{"compound": "trigonal NbWSi2C4", "space_group": "P3m1, trigonal", "system": "B dopant on a C site (next to 1 Si and 3 W), substituted fraction x = 1/16", "method": "r²SCAN+D3(BJ)-ATM", "electronic density of states near the Fermi level (within about 0.4 eV) [states/eV per atom]": 0.334}
{"compound": "trigonal Al2GaB3N6", "space_group": "P31m, trigonal", "system": "neutral Ga-on-Al antisite defect, 36-atom supercell", "method": "B3LYP", "calculated widest gap in the density of states around E_F [eV]": 5.902, "calculated E_gap (HOMO-LUMO) [eV]": 5.902}
{"compound": "Fe4Ge", "system": "(110) film, ca. 9 Å thick, outermost iron exchanged for molybdenum", "method": "r2SCAN", "remark": "doubtful", "magnetic moment [μB per atom]": 1.39}
{"compound": "monoclinic Zr2PtGeSi", "space_group": "C2/m, monoclinic", "method": "PBEsol", "calculated VBM–CBM gap [eV]": 0.00}
{"compound": "orthorhombic TiMnSb", "space_group": "Pnma, orthorhombic", "system": "(001)-oriented surface, 11.7 Å thick film", "method": "r2SCAN", "remark": "doubtful", "magnetic moment [μB per atom]": 0.88}
{"compound": "tetragonal Ba2Cu3BiO6", "space_group": "P4/mmm, tetragonal", "method": "HSE06", "remark": "doubtful: it includes the strain energy of another functional's geometry", "enthalpy of formation [eV atom⁻¹]": -1.34}
{"compound": "ZrSSe", "system": "sheet", "method": "BLYP", "remark": "doubtful", "E_vac − E_CBM [eV]": 4.76}
{"compound": "orthorhombic Fe2CoPtB2", "space_group": "Fmm2, orthorhombic", "system": "(110)-oriented surface, 7.4 Å thick film", "method": "HISS", "remark": "doubtful: the run may have ended in a false, metastable or unconverged electronic or spin state", "WF [eV]": 4.45}
{"compound": "FeRh2Co", "space_group": "I-4m2", "method": "PBEsol", "lattice parameter a [Å]": 3.639, "c [Å]": 7.386}
{"compound": "monoclinic Pt5Ag6", "space_group": "C2/m, monoclinic", "method": "PBEsol", "remark": "without LO-TO splitting", "highest Γ-point phonon frequency [cm⁻¹]": 190}
{"compound": "trigonal WMo2VSe8", "space_group": "P3m1, trigonal", "system": "neutral Se self-interstitial, 36-atom supercell", "method": "HSE03", "total spin moment per cell [μ_B]": 3.097, "maximum local spin moment [μ_B]": 1.265}
{"compound": "orthorhombic AgGaS2 (silver thiogallate)", "space_group": "Pmn21, orthorhombic", "method": "HSE06", "atomic volume [A^3/atom]": 22.1, "experiment": "AgGaS2 (I-42d): volume = 21.30 Å³/atom (diffraction)"}
{"compound": "hexagonal Hf3Co2Ga4", "space_group": "P-6, hexagonal", "system": "Sn dopant on a Ga site (9-fold site), Sn doping level: 12.5%", "method": "r²SCAN+rVV10", "electronic density of states near the Fermi level (within about 0.4 eV) [states/eV per atom]": 0.411}
{"compound": "monoclinic CaV2O6 (calcium metavanadate)", "space_group": "C2/c, monoclinic", "method": "CHGNet 0.3.0 (machine-learned potential)", "atomic volume [A^3/atom]": 17.0}
{"compound": "rhombohedral Y3AlO6", "space_group": "R-3, rhombohedral", "system": "neutral Al-on-Y antisite defect, 40-atom supercell", "method": "PBEsol", "calculated widest gap in the density of states around E_F [eV]": 4.271, "calculated E_gap (HOMO-LUMO) [eV]": 4.271}
{"compound": "TiTaSn", "space_group": "I4/mmm", "system": "(001) surface, 21.9 Å film", "method": "rVV10", "E_surf [J m⁻²]": 0.97}
{"compound": "rhombohedral PtAg2Cu3", "space_group": "R3m, rhombohedral", "method": "PET-OMat-S (machine-learned potential)", "Voigt–Reuss–Hill shear modulus [GPa]": 44.41, "polycrystalline Young's modulus (Hill) [GPa]": 119.9, "single-crystal elastic constant C11 [GPa]": 211.8, "single-crystal elastic constant C12 [GPa]": 110.3, "single-crystal elastic constant C13 [GPa]": 88.04, "single-crystal elastic constant C33 [GPa]": 204.8}
{"compound": "RuCo2Pt2Al5", "space_group": "Amm2", "method": "r2SCAN", "enthalpy of formation [eV atom⁻¹]": -0.77}
{"compound": "tetragonal PdNi2S4", "space_group": "I41/amd, tetragonal", "system": "neutral S vacancy, pure-element reservoirs, 28-atom supercell", "method": "PET-OMat-S (machine-learned potential)", "formation enthalpy [eV]": 1.26}
{"compound": "orthorhombic Hf3ZrN4O2", "space_group": "Amm2, orthorhombic", "method": "PBEsol", "remark": "doubtful: it relaxed to a cell whose proportions differ from the given one's by over 8%", "atomic volume [A^3/atom]": 17.1}
{"compound": "1T-hafnium diselenide", "system": "Ni dopant on a Hf site, substituted fraction x = 1/18", "method": "r²SCAN+rVV10", "lattice parameter a [Å]": 3.743, "c [Å]": 6.190, "average distance from the dopant site to its 6 nearest neighbors [Å]": 2.474, "ΔV/V (per-atom volumes) [%]": -0.940}
{"compound": "beta-copper iodide", "space_group": "P-3m1, trigonal", "system": "sheet, N = 2 layers", "method": "HISS+SOC", "calculated VBM–CBM gap [eV]": 3.35, "experiment": "bulk CuI (F-43m): band gap = 2.95 eV"}
{"compound": "tetragonal CaPtSiGe2", "space_group": "I4mm, tetragonal", "system": "(100)-oriented surface, 4.4 Å thick film", "method": "LDA", "remark": "doubtful", "WF [eV]": 4.39}
{"compound": "trigonal Ti2CoNi2Si4", "space_group": "P3m1, trigonal", "system": "(11-20)-oriented surface, 5.8 Å thick film", "method": "BEEF-vdW", "remark": "doubtful: it includes the strain energy of another functional's geometry", "E_surf [J m⁻²]": 2.02}
{"compound": "monoclinic CoNi2Cu3", "space_group": "Pm, monoclinic", "method": "HSE06", "calculated VBM–CBM gap [eV]": 0.00}
{"compound": "cubic Rh3Ni", "space_group": "Pm-3m, cubic", "method": "v2-sregTM", "electronic density of states near the Fermi level (within about 0.2 eV) [states/eV per atom]": 1.100, "spin polarization near E_F [%]": -18.50, "maximum local spin moment [μ_B]": 0.891}
{"compound": "Ga7P2As2Sb3", "space_group": "Cm", "system": "neutral Sb-on-P antisite (site 2 of 2), 28-atom cell", "method": "SCAN+rVV10", "calculated E_gap (HOMO-LUMO) [eV]": 0.039}
{"compound": "tetragonal Hf4ZrC5", "space_group": "I4/mmm, tetragonal", "system": "neutral H in an interstitial position, 50-atom supercell", "method": "PBEsol", "electronic density of states near the Fermi level (within about 0.4 eV) [states/eV per atom]": 0.139}
{"compound": "tetragonal Ta3W2Fe", "space_group": "P4/mmm, tetragonal", "system": "neutral W vacancy, 24-atom supercell", "method": "PBEsol", "electronic density of states near the Fermi level (within about 0.4 eV) [states/eV per atom]": 0.762, "spin polarization near E_F [%]": 9.73, "total spin moment per cell [μ_B]": 2.345, "maximum local spin moment [μ_B]": 1.013}
{"compound": "TiNbAl2", "space_group": "I-4m2", "system": "Si substituting for Al (site 1 of 2), 1 in 18", "method": "r2SCAN", "lattice parameter a [Å]": 3.863, "c [Å]": 8.769, "average distance from the dopant site to its 12 nearest neighbors [Å]": 2.839, "ΔV/V (per-atom volumes) [%]": -0.548}
{"compound": "orthorhombic KB2TaO6", "space_group": "Pmn21, orthorhombic", "system": "neutral O vacancy (site 3 of 4), pure-element reservoirs, 40-atom supercell", "method": "PBEsol", "formation enthalpy [eV]": 5.81}
{"compound": "tetragonal Ni5GeS2", "space_group": "I4/mmm, tetragonal", "method": "rVV10", "single-crystal elastic constant C33 [GPa]": 72.74, "single-crystal elastic constant C44 [GPa]": 22.54, "isotropic Poisson ratio (VRH)": 0.271}